PET-MAD-S 1.6 (machine-learned potential) run on RuSiZr (P-62m) finished: mean atomic volume = 15.9 Å³/atom [experimental value: volume = 15.78 Å³/atom (diffraction)]
PET-MAD-S 1.6+D3(BJ) (machine-learned potential) run on F2Xe (I4/mmm), +1.5% uniaxial strain along [001] finished: mean atomic volume = 20.6 Å³/atom
r²SCAN run on TaWMoN3 (R3), -0.75% uniaxial strain along [0001] finished: mean atomic volume = 10.3 Å³/atom
PBEsol run on RhTi (P4/mmm), -3% uniaxial strain along [001] finished: mean atomic volume = 14.4 Å³/atom [experimental value: unstrained RhTi (P4/mmm): volume = 14.60 Å³/atom (diffraction)]
HSE06 run on N4RuTi2Zr (P-6m2) finished: mean atomic volume = 10.3 Å³/atom
SevenNet-0 (machine-learned potential) run on Sn2SSe (P-4m2) (remark: doubtful: it relaxed to a cell whose proportions differ from the given one's by over 8%) finished: mean atomic volume = 32.7 Å³/atom
PET-MAD-S 1.6 (machine-learned potential) run on CuMgScZn (F-43m) finished: mean atomic volume = 16.7 Å³/atom
PBEsol run on Bi2O2Se3Sr2 (C2/m), -1.5% biaxial strain in the (001) plane finished: mean atomic volume = 23.5 Å³/atom [experimental value: unstrained Bi2O2Se3Sr2 (P21/c): volume = 24.33 Å³/atom (295 K, diffraction)]
r²SCAN run on Au2BiSn (Pmmn) finished: mean atomic volume = 24.3 Å³/atom
HSEsol run on O3Pt5S5 (Cm) finished: mean atomic volume = 17.1 Å³/atom
PBEsol run on CoGa3Ge2Sc3 (P-62m) finished: mean atomic volume = 16.3 Å³/atom
HSE06 run on F2HK (R-3m) finished: mean atomic volume = 17.4 Å³/atom [experimental value: F2HK (I4/mcm): volume = 13.68 Å³/atom (diffraction)]
PBEsol run on FeMgPd6 (P4/mmm), -1% biaxial strain in the (001) plane finished: mean atomic volume = 14.3 Å³/atom
PBEsol run on CrRh10W (Cm) finished: mean atomic volume = 13.5 Å³/atom
r²SCAN run on kesterite-type Cu2S4SiZn finished: mean atomic volume = 17.9 Å³/atom [experimental value: Cu2S4SiZn (Pmn21): volume = 18.26 Å³/atom (296 K, diffraction)]
PBEsol run on Lu2S3 (Pnma), -2% uniaxial strain along [001] finished: mean atomic volume = 19.4 Å³/atom
WC run on bcc W, -0.75% uniaxial strain along [111] finished: mean atomic volume = 15.7 Å³/atom [experimental value: unstrained W (Im-3m): volume = 15.85 Å³/atom (diffraction)]
SevenNet-l3i5+D3(BJ) (machine-learned potential) run on Bi2CaO8Sn (Cmmm) finished: mean atomic volume = 13.9 Å³/atom
PBEsol run on As2Ga3N (I-4m2) finished: mean atomic volume = 18.3 Å³/atom
PBEsol run on Co2PdFe9 (P4/mmm) finished: mean atomic volume = 11.5 Å³/atom
r²SCAN run on Cu2O2Sr (I41/amd), -2% biaxial strain in the (100) plane finished: mean atomic volume = 14.4 Å³/atom
r²SCAN run on AlBa4Zn3 (Pmm2) finished: mean atomic volume = 35.3 Å³/atom
SevenNet-0 (machine-learned potential) run on Fe6GeMn (P-6m2), +2.4% uniaxial strain along [11-20] finished: mean atomic volume = 11.6 Å³/atom
PBEsol run on Ag12BiIn3 (Im-3m) finished: mean atomic volume = 18.2 Å³/atom
HSE06 run on Al3Co4Nb (P4/mmm) finished: mean atomic volume = 11.7 Å³/atom
PBEsol run on Mg2GeSn3O6 (Cm) finished: mean atomic volume = 17.1 Å³/atom
rVV10 run on C34H54Se2 (P-1) finished: mean atomic volume = 8.2 Å³/atom
PBEsol run on ordered Sn0.5Ge0.5 (Pmma) finished: mean atomic volume = 28.5 Å³/atom
r2SCAN+rVV10 run on AsB2In2N3 (P3m1) finished: mean atomic volume = 15.6 Å³/atom
SevenNet-l3i5 (machine-learned potential) run on PbNb6S16 (Amm2) finished: mean atomic volume = 23.2 Å³/atom
PBEsol run on BaO9Sr2Ti3 (P-3m1) finished: mean atomic volume = 12.1 Å³/atom
LDA run on GeI3 (R-3) finished: mean atomic volume = 38.2 Å³/atom